First-principles data

[DFT-r2SCAN] ZrCu5 in F-43m: shear modulus μ = 66 GPa, elastic modulus (E) = 173 GPa
[DFT-r2SCAN] Sc5Ge3 in P63/mcm, no. 193, (0001) face: surface energy γ = 1.36 J m⁻²
[DFT-r2SCAN] TiRh3 in Pm-3m: mean atomic volume = 13.9 Å^3/atom; vs observed: volume 13.96 Å³/atom (diffraction)
[r2SCAN+U] HfV2O6 in Pbcn: E_f = -2.93 eV/atom
[DFT-r2SCAN] Ti2MoCd in P4/mmm, no. 123: mean atomic volume = 17.2 Å^3/atom
[r2SCAN+U] NaCaMnO4 in Cmcm, no. 63: magnetic moment per atom = 0.00 μ_B/atom
[DFT-r2SCAN] Ba2SrIr in Immm: density = 4.91 g/cm3, E_hull (compound itself excluded from the hull) = 17 meV atom⁻¹, E_coh per atom = 3.46 eV/atom, density of states at the Fermi level = 0.65 per eV per atom
[DFT-r2SCAN] ZrNb2C2 in C2/c, no. 15, (131) face: surface energy γ = 2.05 J m⁻²